Computed values

- SnSi3C2Ge2 (P3m1): DFT (PBE) lowest zone-center optical phonon frequency (negative if imaginary) 61.88 cm-1
- CaZnBiF (P4/nmm), (100) slab, 8.4 Å film: PET-MAD-S 1.6 (machine-learned potential) E_surf 0.44 J/m^2
- BeZn2SSe2 (P3m1), (11-20) slab, 7.6 Å film: r2SCAN meta-GGA calculated band gap 3.04 eV
- PtPdNi2Si4 (Pm): DFT (PBEsol) average distance d_avg from Si to the 6 nearest atoms 2.422 angstrom
- CsRbO2 (Imm2), (100) slab, 10.5 Å film: DFT (PBEsol) mean nearest-neighbour distance 2.145 angstrom, geometric slab thickness excluding atomic radii 8.566 angstrom, shortest interatomic distance 1.497 angstrom
- BiSbTe3 (R3m), sheet, 2 layers: r2SCAN+D4 electron band mass 0.11 mₑ
- MgCrO4 (I41/amd), (110) slab, 9.4 Å film: DFT (PBEsol) (remark: doubtful) calculated lowest direct band-gap energy E_dir 1.907 eV
- Ta3SbO10 (Pm): HSE06@PBE calculated width of the largest electronic gap close to E_F 2.635 eV, calculated occupied-unoccupied gap 2.635 eV
- Cu2AlGaO4 (P-3m1), point defect Cu_Ga^{0}, 32-atom cell, from the pure elements: MACE-MPA-0+D3(BJ) (machine-learned potential) formation enthalpy 3.68 eV
- Ge2SnN4 (Cc): PBEsol+D3 electron band mass 0.13 mₑ
- 2H-SiC (P63mc), (11-20) surface, 6.2 Å film, hydrogen-capped: PBE0@PBE calculated lowest direct band-gap energy E_dir 5.110 eV; vs experiment: bulk SiC (cubic, F-43m): smallest direct gap = 6.0 eV (300 K)
- NbSi2C3 (R3): DFT (PBE) DOS within ~0.4 eV of E_F 0.273 states/eV per atom
- NiH (Fm-3m), (001) surface, 9.2 Å film: DFT (PBE) (remark: doubtful: it includes the strain energy of another functional's geometry) E_surf 1.35 J/m^2
- NbVO5 (P1): r2SCAN meta-GGA calculated width of the largest electronic gap close to E_F 2.019 eV, calculated occupied-unoccupied gap 2.019 eV
- Pt4S3Se5 (P3m1), P substituting for S (site 1 of 3), 1 in 9: r2SCAN+D3(BJ) unit-cell edge length a 3.678 angstrom, c lattice constant 19.96 angstrom, doped-site bond distance d_avg, averaged over the 3 nearest neighbours 2.388 angstrom, per-atom volume change ΔV/V_0 -2.996 %
- Mo2STe3 (P3m1): HSE06 hybrid DFT calculated width of the largest electronic gap close to E_F 0.697 eV, calculated occupied-unoccupied gap 0.697 eV
- Fe2SSe (P4mm), nanosheet, 2 layers: rev-vdW-DF2 (remark: doubtful) DOS within ~0.2 eV of E_F 0.622 states/eV per atom
- YScSi2O7 (C2), point defect Bi_Si, 1 in 6: vdW-DF-cx net magnetic moment of the simulation cell (spin only) 1 μB, max. atomic spin moment m_s 0.332 μB
- C40 CrSi2 (P6222), (0001) slab, 8.4 Å film: AM05 (remark: doubtful: it includes the strain energy of another functional's geometry) E_surf 2.34 J/m^2
- Y2Sc2InN5 (I4/mmm), (110) slab, 4.7 Å film: DFT (PBE) CBM depth below vacuum 2.90 eV
- In2Ga2AlSb5 (C2221): r2SCAN meta-GGA formation enthalpy -0.22 eV atom⁻¹
- ZrHfN2 (P4/mmm), (110) slab, 9.1 Å film: PET-OMAD-S (machine-learned potential) E_surf 1.41 J/m^2
- Bi3Sb3Se8S, nanosheet: LAK CBM depth below vacuum 4.68 eV
- WTaSi4 (Cmmm), (100) surface, 9.2 Å film: PET-OMat-S (machine-learned potential) E_surf 1.98 J/m^2
- Ba2SrCdGe4Si (Cm): PET-MAD-S 1.6 (machine-learned potential) formation enthalpy -0.50 eV atom⁻¹
- Mg3ZnO4 (Pm-3m): HSE06@PBE calculated band gap 3.99 eV
- InGaAlP3 (Cm), neutral In-on-P antisite (next to 2 Al, 1 Ga and 1 In), under +1.6% of biaxial strain in the (100) plane (on the ordered crystal's own axes), 36-atom cell, from the pure elements: SevenNet-0+D3(BJ) (machine-learned potential) formation enthalpy 2.20 eV
- Pb2ZrTiO6 (Pmm2), neutral Ti-on-Pb antisite, 30-atom cell: DFT (PBEsol) net magnetic moment of the simulation cell (spin only) 2 μB, max. atomic spin moment m_s 0.686 μB
- CdZn4Te5 (R3m): DFT (PBEsol) formation enthalpy -0.37 eV atom⁻¹
- dhcp Al (P63/mmc): SCAN volume per atom 16.2 Å^3/atom; vs experiment: Al (Fm-3m): volume = 16.60 Å³/atom (diffraction)
- Sn2GeS3Se3 (P31m): PBE+D3(BJ) density 5.136 g/cm³, mean nearest-neighbour distance 2.535 angstrom, unit-cell edge length a 6.364 angstrom, c lattice constant 5.930 angstrom, average distance d_avg from Ge to the 6 nearest atoms 2.521 angstrom, average distance d_avg from Sn to the 6 nearest atoms 2.646 angstrom
- WAl12 (Im-3): PET-OMat-S (machine-learned potential) volume per atom 16.8 Å^3/atom